Calculated properties

With r²SCANh, we obtain for a Si-for-Sn substitution in orthorhombic SnMg$_{2}$GeN$_{4}$ (space group Pmn2$_{1}$, orthorhombic) (1 in 4) a computed largest E$_{g}$ near the Fermi energy of 2.939 eV and a computed E$_{LUMO}$ − E$_{HOMO}$ of 2.939 eV.
Calculations on a Nb-for-vanadium substitution in orthorhombic magnesium orthovanadate (space group Cmce, orthorhombic) (1 in 4) with BEEF-vdW yield a computed largest E$_{g}$ near the Fermi energy of 3.414 eV and a computed E$_{LUMO}$ − E$_{HOMO}$ of 3.414 eV. Measurements on undoped Mg3V2O8 (Cmce) find an optical gap of 3.85 eV (fundamental absorption boundary, optical absorption).
With optB86b-vdW, we obtain for orthorhombic zinc silicon nitride (space group Pna2$_{1}$, orthorhombic) a computed largest E$_{g}$ near the Fermi energy of 3.417 eV and a computed E$_{LUMO}$ − E$_{HOMO}$ of 3.417 eV.
Calculations on the neutral Cl vacancy (site 2 of 3) in triclinic HMnCl$_{3}$ (space group P$\bar{1}$, triclinic) (30-atom cell) with r²SCAN+rVV10 (remark: not the ground state) yield a computed largest E$_{g}$ near the Fermi energy of 1.385 eV and a computed E$_{LUMO}$ − E$_{HOMO}$ of 1.385 eV.
With B3LYP, we obtain for Sr substituting for Cs (19-fold site) in Cs2NaGaF6 (space group R-3m) (1 in 8) a computed largest E$_{g}$ near the Fermi energy of 4.348 eV, a computed E$_{LUMO}$ − E$_{HOMO}$ of 2.161 eV and a total spin magnetic moment of the cell of 1 μB.
Calculations on a Bi-for-Ge substitution in rhombohedral Ge$_{3}$Si$_{3}$N$_{8}$ (space group R3, rhombohedral) (1 in 6) with r²SCAN yield a computed largest E$_{g}$ near the Fermi energy of 1.231 eV and a computed E$_{LUMO}$ − E$_{HOMO}$ of 0.316 eV.
Calculations on orthorhombic GaIn$_{3}$P$_{4}$ (space group I2$_{1}$2$_{1}$2$_{1}$, orthorhombic) with PBEsol+D3(BJ) yield a computed largest E$_{g}$ near the Fermi energy of 0.782 eV and a computed E$_{LUMO}$ − E$_{HOMO}$ of 0.782 eV. Experiment gives In0.75Ga0.25P (P63mc) a band gap of 1.6 eV (nanostructure, 10 K, photoluminescence assigned to band-to-band emission).
Calculations on the neutral Al self-interstitial in tetragonal barium aluminum niobate (space group P4/mmm, tetragonal) (30-atom cell) with HSE (remark: doubtful: the moment doesn't fit the electron count, so bands are partly filled on this k-mesh) yield a computed largest E$_{g}$ near the Fermi energy of 2.080 eV, a computed E$_{LUMO}$ − E$_{HOMO}$ of 0.000 eV, a total spin magnetic moment of the cell of 2.5 μB and a largest local magnetic moment (spin contribution) of 0.496 μB.
Calculations on a Sb-for-Si substitution in wurtz-stannite CZSiS (1 in 4) with WC yield a computed largest E$_{g}$ near the Fermi energy of 1.081 eV and a computed E$_{LUMO}$ − E$_{HOMO}$ of 0.021 eV. In the lab, undoped Cu2ZnSiS4 (wurtz-stannite, Pmn21) shows a band gap of 2.97 eV (300 K, indirect).
With GW (G₀W₀@r²SCAN), we obtain for a N-for-O substitution (next to 2 H) in monoclinic H$_{2}$FePO$_{5}$ (space group C2/c, monoclinic) (10% N) (remark: not the ground state) a computed largest E$_{g}$ near the Fermi energy of 1.225 eV and a computed E$_{LUMO}$ − E$_{HOMO}$ of 1.225 eV.
With HSE, we obtain for a Cd-for-In substitution in TlSe-type InKS$_{2}$ (1 in 8) a computed largest E$_{g}$ near the Fermi energy of 3.185 eV and a computed E$_{LUMO}$ − E$_{HOMO}$ of 0.000 eV.
Calculations on a two-dimensional crystal of ZrHfS$_{2}$Se$_{2}$ with HSE yield a computed largest E$_{g}$ near the Fermi energy of 1.556 eV and a computed E$_{LUMO}$ − E$_{HOMO}$ of 1.556 eV.